DFT results

r²SCAN+rVV10 run on Ba4BiBr5 (space group P2/m) (remark: the crystal is unstable) finished: energy to give off solid Br = 3.71 eV per Br atom
r²SCAN+U run on ZnNi2O4 (zinc nickel oxide) (space group I41/a, No. 88) finished: formation energy = -1.22 eV/atom
r²SCAN+rVV10 run on Rb-Ag-Bi compound Rb2AgBi (space group Cmcm, No. 63) finished: volume = 38.6 Å³/atom
r2SCAN run on La-Co-Pb compound La6Co13Pb (space group I4/mcm, No. 140) finished: density = 7.84 g/cm³, energy above competing phases = 14 meV/atom, cohesive energy = 4.51 eV/atom, states at Fermi level = 0.63 per eV per atom
PBE run on MgHf3OsRh3 (space group P4/nmm) finished: formation energy = -0.79 eV/atom
r2SCAN run on BrO4WY (space group C2/m, No. 12) finished: formation energy = -2.74 eV/atom
r²SCAN+U run on MnTiO4 (manganese titanium oxide) (space group I41md, No. 109) finished: density = 4.68 g/cm³
PBE+U run on Pb2Fe2O5 (lead iron oxide) (space group I-4m2, No. 119) finished: largest atomic moment = 3.53 μB, magnetisation = 0.00 T, lead of parallel spins over the best other order = -406 meV per magnetic atom
r2SCAN run on CeNi9Si4 (cerium nickel silicide) (space group I4/mcm, No. 140) finished: magnetic moment = 0.00 μB/atom
r2SCAN run on Rb-Pb-Bi compound Rb3PbBi3 (space group Cm, No. 8) finished: density = 5.75 g/cm³, energy above competing phases = 18 meV/atom, cohesive energy = 2.13 eV/atom, states at Fermi level = 0.05 per eV per atom
r2SCAN run on cubic Ca2Sn (space group Fm-3m), temperature: 300, doping: 20 finished: conductivity mass with 10²⁰ electrons per cm³ at 300 K = 0.51 mₑ, complexity factor with 10²⁰ electrons per cm³ at 300 K = 2.6, peak power factor with electrons at 300 K for 10 fs along the best axis = 7.8 μW/(cm K²), conductivity mass with 10²⁰ holes per cm³ at 300 K = 2.30 mₑ, complexity factor with 10²⁰ holes per cm³ at 300 K = 3.5, peak power factor with holes at 300 K for 10 fs along the best axis = 27.4 μW/(cm K²)
r2SCAN run on TlNiO3 (thallium nickelate) (space group Pnma, No. 62) finished: volume = 10.6 Å³/atom [measured: TlNiO3 (P21/c): volume 10.66 Å³/atom (diffraction)]
HSE06 run on alpha-gallium(III) phosphate (space group P3121, No. 152) finished: calculated band gap = 6.68 eV [measured: band gap 7.1 eV]
PBE run on FeTiTa2O8 (space group P2) finished: largest atomic moment = 3.40 μB, magnetisation = 0.00 T, lead of parallel spins over the best other order = -7 meV per magnetic atom
r²SCAN+U run on CoF4Fe2O2 (space group P21/c, No. 14) finished: magnetic moment = 0.00 μB/atom
PBEsol+DMFT at 600 K with a fixed double counting, paramagnetic run on Ni9H (nickel hydride) (space group P-3m1, No. 164), double counting: fixed, kelvin: 600 finished: paramagnet's gap by DMFT = 0.0 eV, mass enhancement by DMFT = 2.0, electronic heat capacity coefficient γ by DMFT, per formula unit = 157.9 mJ/(mol K²), paramagnet's largest lasting local moment along one axis by DMFT = 0.3 μB, largest instantaneous local moment along one axis by DMFT = 1.04 μB
HSE06 run on ClF3Hf (space group P21/c, No. 14) finished: calculated band gap = 6.43 eV
r²SCAN+rVV10 run on CsHo3Te5 (cesium holmium telluride) (space group Pnma, No. 62) finished: formation energy = -1.67 eV/atom
r2SCAN run on Lu-Ni compound LuNi (space group Cmcm, No. 63) finished: formation energy = -0.45 eV/atom [measured: LuNi (Pnma): formation enthalpy -95 kJ/mol (give or take 0.023, by high-temperature direct synthesis calorimetry)]
r2SCAN run on Sc-Pt-Al compound ScPt2Al (space group Pnma, No. 62) finished: formation energy = -1.17 eV/atom
r²SCAN+rVV10 run on As2CaSi (space group I-42d, No. 122) finished: magnetic moment = 0.00 μB/atom
derived from G₀W₀@HSE06 run on K2PdI3Cl (space group Amm2) finished: widening of HSE06's gap by G0W0 = 1.42 eV
PBE run on orthorhombic perovskite cesium europium tribromide finished: formation energy = -1.99 eV/atom
r²SCAN+U+rVV10 run on F4Fe2MnO2 (space group P42/mnm, No. 136) finished: magnetic moment = 0.00 μB/atom